Computed values

At the DFT (PBEsol) level, monoclinic PtFe4Ni3 (space group C2) (ε_[100] = +4.5%, uniaxial) shows a unit-cell parameter a of 5.296 Å, a cell parameter along the b axis of 10.19 Å, a c-axis length of 4.341 Å, a ρ_calc of 10.56 g/cc, a mean distance to the closest neighbouring atom of 2.465 Å and a minimum first-shell distance around Pt of 2.538 Å.
According to r2SCAN+D3(BJ), C6H6N4O2 (space group P-1) has a unit-cell parameter a of 4.994 Å, a cell parameter along the b axis of 7.024 Å, a c-axis length of 9.920 Å, a ρ_calc of 1.707 g/cc, a mean distance to the closest neighbouring atom of 1.151 Å and a minimum first-shell distance around N of 1.013 Å. As measured, C6H6N4O2 (P-1) has a = 5.025, b = 7.098, c = 10.12 Å (single crystal, 153 K, single-crystal diffraction, on the paper's own axes).
According to HSE06+D3, monoclinic SbNS2F6 (space group C2/m) has a unit-cell parameter a of 9.713 Å, a c-axis length of 5.350 Å, a ρ_calc of 2.954 g/cc, a mean distance to the closest neighbouring atom of 1.770 Å and a lattice angle β of the conventional cell of 90.53 °. In the lab, it shows a = 9.74, b = 6.644, c = 5.334 Å (single crystal, 183.2 K, single-crystal X-ray diffraction, on the paper's own axes).
At the HSE06 hybrid DFT level, trigonal SrHfP2O8 (space group P-3m1) shows a unit-cell parameter a of 5.215 Å, a c-axis length of 7.130 Å, a ρ_calc of 4.509 g/cc and a mean distance to the closest neighbouring atom of 1.667 Å.
At the r2SCAN meta-GGA level, NiAl3 (space group Pmmm) (-2.4% biaxial strain in the (010) plane) shows a unit-cell parameter a of 2.699 Å, a cell parameter along the b axis of 3.700 Å, a c-axis length of 5.350 Å, a ρ_calc of 4.340 g/cc, a mean distance to the closest neighbouring atom of 2.584 Å and a minimum first-shell distance around Ni of 2.615 Å. Experimentally, unstrained NiAl3 (ε, Pnma) has a density of 3.95 g/cm³.
At the r2SCAN meta-GGA level, triclinic Pd6CuAuIn2 (space group P-1) ((001) in-plane biaxial strain of +0.8%) shows a unit-cell parameter a of 4.763 Å, a cell parameter along the b axis of 7.698 Å, a c-axis length of 9.410 Å, a ρ_calc of 11.78 g/cc, a mean distance to the closest neighbouring atom of 2.709 Å and a minimum first-shell distance around Cu of 2.664 Å.
According to r2SCAN meta-GGA, tetragonal RuCuAl4 (space group P4/mmm) ((001) in-plane biaxial strain of +1.5%) has a unit-cell parameter a of 4.174 Å, a c-axis length of 5.696 Å, a ρ_calc of 4.559 g/cc, a mean distance to the closest neighbouring atom of 2.522 Å, a minimum first-shell distance around Al of 2.520 Å and a longest Al bond length in the first coordination shell of 2.533 Å.
At the r2SCAN+rVV10 level, Si2H2Cl4 (space group P21/c) shows a unit-cell parameter a of 6.992 Å, a cell parameter along the b axis of 6.459 Å, a c-axis length of 8.309 Å, a ρ_calc of 1.838 g/cc, a mean distance to the closest neighbouring atom of 1.763 Å and a lattice angle β of the conventional cell of 105.6 °.
According to r2SCAN meta-GGA, tetragonal V5S4 (space group I4/m) (ε_[001] = +0.5%, uniaxial) has a unit-cell parameter a of 8.927 Å, a c-axis length of 3.183 Å, a ρ_calc of 5.013 g/cc, a mean distance to the closest neighbouring atom of 2.341 Å, a minimum first-shell distance around V of 2.322 Å and a longest V bond length in the first coordination shell of 2.617 Å. When unstrained V5S4 (I4/m) is measured, a = 8.988, c = 3.224 Å (diffraction).
According to r2SCAN meta-GGA, L12 TiIr3 (6 GPa) has a unit-cell parameter a of 3.828 Å, a ρ_calc of 18.49 g/cc, a mean distance to the closest neighbouring atom of 2.707 Å, a minimum first-shell distance around Ir of 2.707 Å, a longest Ir bond length in the first coordination shell of 2.707 Å and a ΔV/V of -1.789 %. In experiments on TiIr3 (Pm-3m) at ambient pressure, a = 3.845 Å (diffraction).
At the DFT (PBEsol) level, tetragonal Co3Ni2 (space group P4/mmm) ((110) in-plane biaxial strain of +1.5%) shows a unit-cell parameter a of 2.430 Å, a c-axis length of 17.84 Å, a ρ_calc of 9.278 g/cc, a mean distance to the closest neighbouring atom of 2.430 Å, a minimum first-shell distance around Co of 2.430 Å and a longest Co bond length in the first coordination shell of 2.507 Å.
At the r2SCAN meta-GGA level, TaC (space group P-62m) shows a unit-cell parameter a of 5.300 Å, a c-axis length of 3.001 Å, a ρ_calc of 13.17 g/cc, a mean distance to the closest neighbouring atom of 2.164 Å, a minimum first-shell distance around C of 2.145 Å and a longest C bond length in the first coordination shell of 2.202 Å. As measured, TaC (Fm-3m) has a density of 14.1 g/cm³.
At the rev-vdW-DF2 level, trigonal Ti3S3Se2Te (space group P3m1) shows a unit-cell parameter a of 3.433 Å, a c-axis length of 18.74 Å, a ρ_calc of 4.561 g/cc and a mean distance to the closest neighbouring atom of 2.523 Å.
According to r2SCAN meta-GGA, tetragonal Ag3CuS2 (space group I41/a) has a unit-cell parameter a of 9.201 Å, a c-axis length of 10.90 Å, a ρ_calc of 6.498 g/cc and a mean distance to the closest neighbouring atom of 2.334 Å. In the lab, Ag3CuS2 (jalpaite, I41/amd) shows a density of 6.82 g/cm³ (measured density).
At the DFT (PBEsol) level, gamma-MnS (0.5 GPa) (remark: not the ground state) shows a unit-cell parameter a of 3.921 Å, a c-axis length of 6.316 Å, a ρ_calc of 3.436 g/cc, a mean distance to the closest neighbouring atom of 2.388 Å, a minimum first-shell distance around S of 2.388 Å and a longest S bond length in the first coordination shell of 2.397 Å. Experiment gives MnS (wurtzite, P63mc) at ambient pressure a density of 3.248 g/cm³. Experiment gives MnS (γ, wurtzite, P63mc) at ambient pressure a = 3.984 Å (298 K).
According to r2SCAN+D3(BJ), orthorhombic C6H2Br2N2O (space group P212121) (1 GPa) has a unit-cell parameter a of 3.939 Å, a cell parameter along the b axis of 6.435 Å, a c-axis length of 26.79 Å, a ρ_calc of 2.719 g/cc, a mean distance to the closest neighbouring atom of 1.340 Å and a minimum first-shell distance around N of 1.316 Å. As measured, C6H2Br2N2O (P212121) has a = 4.098, b = 6.553, c = 26.857 Å (200 K, diffraction, on the paper's own axes).
According to HSE06+D3, alpha-N (space group Pa-3) (4 GPa) has a unit-cell parameter a of 4.952 Å, a ρ_calc of 1.532 g/cc, a mean distance to the closest neighbouring atom of 1.100 Å, a minimum first-shell distance around N of 1.100 Å, a longest N bond length in the first coordination shell of 1.100 Å and a ΔV/V of -28.80 %. In experiments on N (cubic, Pa-3) at ambient pressure, a = 5.66 Å. In experiments on N2 (solid, Pa-3) at ambient pressure, the density is 1.03 g/cm³ (corrected to 0 K).
At the HSE06 hybrid DFT level, In3Al2Sb3As2 (space group Cm) (at 2 GPa) shows a unit-cell parameter a of 14.39 Å, a cell parameter along the b axis of 4.336 Å, a c-axis length of 10.57 Å, a ρ_calc of 5.282 g/cc, a mean distance to the closest neighbouring atom of 2.558 Å and a minimum first-shell distance around As of 2.437 Å.
According to r2SCAN meta-GGA, PtIn2GeO6 (space group R3) has a unit-cell parameter a of 5.379 Å, a c-axis length of 14.21 Å, a ρ_calc of 8.298 g/cc, a mean distance to the closest neighbouring atom of 2.000 Å, a minimum first-shell distance around Ge of 1.905 Å and a longest Ge bond length in the first coordination shell of 1.978 Å.
According to r2SCAN meta-GGA, BaIn2O4 (space group P21/m) (-0.8% biaxial strain in the (100) plane) has a unit-cell parameter a of 6.412 Å, a cell parameter along the b axis of 4.323 Å, a c-axis length of 8.030 Å, a ρ_calc of 6.544 g/cc, a mean distance to the closest neighbouring atom of 2.239 Å and a minimum first-shell distance around In of 2.158 Å.
According to r2SCAN meta-GGA, rhombohedral AlAgF6 (space group R-3) (ε_[0001] = -2%, uniaxial) has a unit-cell parameter a of 4.946 Å, a c-axis length of 13.26 Å, a ρ_calc of 4.412 g/cc, a mean distance to the closest neighbouring atom of 1.840 Å, a minimum first-shell distance around F of 1.805 Å and a longest F bond length in the first coordination shell of 1.805 Å.
According to DFT (PBEsol), monoclinic AuAg4CuSn4 (space group Pm) ((001) in-plane biaxial strain of -1%) has a unit-cell parameter a of 5.862 Å, a cell parameter along the b axis of 4.576 Å, a c-axis length of 7.722 Å, a ρ_calc of 9.411 g/cc, a mean distance to the closest neighbouring atom of 2.761 Å and a minimum first-shell distance around Au of 2.767 Å.
According to r2SCAN meta-GGA, orthorhombic PtAgCuAl (space group Pmmm) has a unit-cell parameter a of 3.592 Å, a cell parameter along the b axis of 3.868 Å, a c-axis length of 4.147 Å, a ρ_calc of 11.34 g/cc and a mean distance to the closest neighbouring atom of 2.639 Å.
At the r2SCAN meta-GGA level, tetragonal MgSnBi2 (space group I-42d) (3 GPa) shows a unit-cell parameter a of 6.562 Å, a c-axis length of 12.99 Å, a ρ_calc of 6.662 g/cc, a mean distance to the closest neighbouring atom of 2.816 Å, a minimum first-shell distance around Mg of 2.801 Å and a longest Mg bond length in the first coordination shell of 2.801 Å.